According to MACE-MPA-0 (machine-learned potential), Ga4NPAs2 (Pm) has a formation energy of -0.26 eV/atom.

At the DFT-LDA level, B3N2P (I-4m2) shows a formation energy of -0.94 eV/atom.

At the PET-OMat-S (machine-learned potential) level, Cs3RbTe2 (P-4m2) shows a formation energy of -1.04 eV/atom.

According to vdW-DF3-opt1, Zr2SeS (Imma) has a formation energy of -1.49 eV/atom.

According to r2SCAN meta-GGA, MgYSn2 (I4/mmm) has a formation energy of -0.45 eV/atom.

According to TPSS, CuGeSb (P213) (remark: doubtful: it includes the strain energy of another functional's geometry) has a formation energy of 0.15 eV/atom.

At the DFT (PBEsol) level, Sn2Te2SeS (Pm) shows a formation energy of -0.19 eV/atom.

At the PET-MAD-S 1.6 (machine-learned potential) level, Fr2K3Cl5 (C2/m) shows a formation energy of -2.18 eV/atom.

At the DFT (PBEsol) level, CsBaBr3 (R-3c) shows a formation energy of -2.15 eV/atom.

At the DFT-LDA level, Cu2NiSiS4 (I-42m) (remark: not the ground state; doubtful: it includes the strain energy of another functional's geometry) shows a formation energy of -0.51 eV/atom.

At the r2SCAN meta-GGA level, GaAl5PAs5 (P3m1) shows a formation energy of -0.61 eV/atom.

According to DFT (PBEsol), TiPdGe (P-6m2) has a formation energy of -0.71 eV/atom.

At the LAK level, TiSi2S6 (P-31m) shows a formation energy of -0.69 eV/atom.

According to rVV10+SOC, Mg2Hg2STe3 (Pmm2) has a formation energy of -0.55 eV/atom.

At the rVV10 level, V2AlC MAX phase shows a formation energy of -0.50 eV/atom. When it is measured, the formation enthalpy is -188 kJ/mol (give or take 0.037, at 298 K, from a reaction's equilibrium temperature).

According to PET-OMat-S (machine-learned potential), Ca2Os2Ge2C (C2/m) has a formation energy of -0.41 eV/atom.

According to r2SCAN meta-GGA, In3GaSbPAs2 (Cm) has a formation energy of -0.31 eV/atom.

At the r2SCAN meta-GGA level, B4N2PAs (P3m1) shows a formation energy of -0.07 eV/atom.

At the SOGGA11 level, ScTa3Ag4 (I4mm) shows a formation energy of 0.14 eV/atom.

According to r2SCAN meta-GGA, VMnIrNi (Pmmm) (remark: doubtful) has a formation energy of -0.40 eV/atom.

At the MS1 level, Zn5STe4 (I-4m2) shows a formation energy of -0.48 eV/atom.

According to PBEsol+D3, KInGe2O6 (C2/c) (remark: doubtful: it includes the strain energy of another functional's geometry) has a formation energy of -1.75 eV/atom.

According to PBEsol+D3(BJ), YSeF (P63mc) has a formation energy of -2.80 eV/atom.

At the HSE06 hybrid DFT level, NaMoTl2F6 (Fm-3m) shows a formation energy of -2.37 eV/atom.

At the DFT (PBEsol) level, ScCuPb (F-43m) shows a formation energy of -0.36 eV/atom.

According to PBEsol+D3(BJ), KNaAg2Se2 (P-3m1) (remark: doubtful: it relaxed to a cell whose proportions differ from the given one's by over 8%) has a formation energy of -0.61 eV/atom.

According to DFT-LDA, NbCoRuSi2 (I-4m2) (remark: doubtful: it includes the strain energy of another functional's geometry) has a formation energy of -0.51 eV/atom.

According to DFT-LDA, Sn4CdSe5 (I4/m) has a formation energy of -0.43 eV/atom.

At the DFT (PBEsol) level, In2S3 (C2/m) shows a formation energy of -0.58 eV/atom. As measured, In2S3 (I41/amd) has a formation enthalpy of -360 kJ/mol (298 K, thermochemical tables).

At the r2SCAN meta-GGA level, Sr2Ir2Zn3Cd (Pm) shows a formation energy of -0.27 eV/atom.

At the DFT-LDA level, Au2PSe4 (I-42m) (remark: doubtful: it includes the strain energy of another functional's geometry) shows a formation energy of 0.26 eV/atom.

According to SevenNet-l3i5 (machine-learned potential), ZrAgGe2 (P4/nmm) has a formation energy of -0.42 eV/atom.